Calculated properties

| Crystal | Space group | Case | Method | Remark | Volume [Å^3/atom] | lab value |
|---|---|---|---|---|---|---|
| monoclinic NiP2 | C2/c | +1.5% biaxial strain in the (010) plane | PET-OMat-S (machine-learned potential) | - | 15.3 | unstrained NiP2 (C2/c): volume = 14.59 Å³/atom (diffraction) |
| cubic Rh2ZnGe | Fm-3m, cubic | - | PBEsol | - | 13.3 | - |
| CaVNiAs2 | I-4m2 | - | PBEsol | - | 17.6 | - |
| rhombohedral ZrS2 | R-3m, rhombohedral | - | LDA | - | 21.8 | - |
| α-PbO2 | - | -1% axial strain in the [100] direction | LDA | - | 13.3 | unstrained PbO2 (Pbcn): volume = 13.49 Å³/atom (diffraction) |
| tetragonal Ir4CuAl3 | P4/mmm, tetragonal | - | PBEsol | - | 13.2 | - |
| Ba2SnS4 | Ama2 | - | r2SCAN+D3(BJ) | - | 30.0 | Ba2SnS4 (Pna21): volume = 29.54 Å³/atom (diffraction) |
| trigonal MoSiGe | P3212, trigonal | - | PET-MAD-S 1.6 (machine-learned potential) | - | 14.1 | - |
| monoclinic CsRb3AuICl2 | Pm, monoclinic | - | HSE06 | - | 44.3 | - |
| Sn2TiS3Se3 | P3m1 | at 2 GPa | sX-LDA | - | 21.4 | - |
| tetragonal MoRh2Cu | I4/mmm, tetragonal | - | LDA | - | 13.2 | - |
| hexagonal Cd2MnO3 | P63mc, hexagonal | - | HSE06 | not the ground state | 15.4 | - |
| MgCd3Pt4In4 | P-43m | - | PBEsol | - | 21.2 | - |
| tetragonal Cd3SnSe4 | I-42m, tetragonal | +1% axial strain in the [100] direction | PBEsol | - | 30.3 | - |
| orthorhombic Sc2ZrGa | Pmmm, orthorhombic | - | LDA | - | 19.5 | - |
| alpha-CuInSe2 | - | - | PBEsol | - | 24.1 | volume = 24.30 Å³/atom (293 K, diffraction) |
| hexagonal YAu4Sn | P6/mmm, hexagonal | - | r2SCAN | - | 20.7 | - |
| Cs4SiGeS6 | Cm | - | r2SCAN | - | 34.3 | - |
| tetragonal Rb2SeCl4IBr | I4mm, tetragonal | - | PBEsol | - | 30.7 | - |
| orthorhombic Sr2PdO4 | Cmmm, orthorhombic | - | r2SCAN | - | 16.7 | - |
| monoclinic BaAg2SnS2Te2 | C2, monoclinic | - | HISS+SOC | - | 30.1 | - |
| monoclinic Na5LiO6 | Cm, monoclinic | - | r2SCAN | - | 12.5 | - |
| B19 VPt | Pmma | +3% uniaxial strain along [001] | LAK | - | 14.6 | unstrained VPt (P4/mmm): volume = 14.08 Å³/atom (diffraction) |
| Ba3Au2Zn2As4 | P-3m1 | +3% uniaxial strain along [1-100] | BEEF-vdW | - | 27.9 | - |
| monoclinic AlTe | C2/m, monoclinic | - | r2SCAN+D3(BJ)-ATM | - | 31.6 | - |
| tetragonal YRhGe3 | I4mm, tetragonal | - | HSE06 | - | 18.7 | - |
| orthorhombic H5NF2 | Imm2, orthorhombic | - | PET-MAD-S 1.6+D3(BJ) (machine-learned potential) | - | 8.4 | H5NF2 (Pmna): volume = 7.87 Å³/atom (diffraction) |
| triclinic RbScGeBr5Cl | P1, triclinic | - | PET-OMat-S (machine-learned potential) | - | 37.0 | - |
| rhombohedral SnGe4Se4Te | R3m, rhombohedral | +0.75% isotropic strain within the (0001) plane | r2SCAN | - | 25.5 | - |
| TiSnPtSe6 | P312 | at 3 GPa | optB88-vdW | - | 23.0 | - |
| rhombohedral In6AlP5As2 | R3m, rhombohedral | - | PBEsol | - | 25.4 | - |
| orthorhombic Zr2Ti2CN | Cmmm, orthorhombic | - | HSE06 | - | 14.4 | - |